Simulation summary

* Mn3Co2Si in Fd-3m: r2SCAN incompressibility 147 GPa
* BaSnMoO6 in Pc, monoclinic: r2SCAN average volume per atom 15.3 Å^3/atom
* Pt2WO5 in P1, triclinic: r2SCAN mass density 10.15 g/cm^3, ΔE vs. competing phases 94 meV/atom, cohesive energy 5.51 eV atom⁻¹, total DOS at the Fermi energy 0.24 per eV per atom
* manganese in P4_132, cubic: r2SCAN maximum local magnetic moment 3.76 μB, volume magnetization μ0M 0.00 T, absolute value of the spin polarization at EF 0.00 % [expt.: Mn (I-43m): ordered moment 1.7 μB (for Mn)]
* RuPoBr6 in P-1, triclinic: HSE06+D3 calculated direct band gap 0.88 eV, mass density 5.72 g/cm^3
* Mn2Co3Ga in Cmmm, (010) surface: r2SCAN work function φ 4.59 eV
* CoAlCrBSe6 in P3, trigonal: r2SCAN+rVV10 mass density 5.11 g/cm^3, ΔE vs. competing phases 68 meV/atom, cohesive energy 4.06 eV atom⁻¹, total DOS at the Fermi energy 0.19 per eV per atom
* Li2YMn2Zr2N6H in Cm: r2SCAN elastic shear modulus 91 GPa, tensile modulus 222 GPa